Simulation summary

CdPbSeTe (space group P3m1) by PET-MAD-S 1.6 (machine-learned potential) → cell volume per atom 37.7 Å^3/atom
BAlSbAs (space group P1) by DFT-LDA → calculated band gap Eg 0.17 eV
CsGaS2-mC16 (space group C2/c), biaxially strained by +2.4% in the (001) plane, cell otherwise fixed by HSE06@PBE → calculated band gap Eg 3.92 eV
M-YTaO4 (space group C2/c) by DFT-LDA (remark: doubtful: it includes the strain energy of another functional's geometry) → heat of formation -3.65 eV/atom [experiment: formation enthalpy = -2067 kJ/mol (powder, 298 K, oxide melt solution calorimetry)]
Hf2AlC3 (space group P-3m1) by GGA-PBEsol → heat of formation -0.43 eV/atom
W2ZrC3 (space group P-3m1) by GGA-PBE → heat of formation -0.24 eV/atom
TaNb3O8 (space group P2/m) by PBE+D3(BJ) → heat of formation -2.30 eV/atom
thallium cadmium triiodide (TlCdI3) (space group Cmcm) by PET-MAD-S 1.6 (machine-learned potential) → lowest Γ-point phonon frequency excluding acoustic modes (imaginary reported as negative) 25.90 cm^-1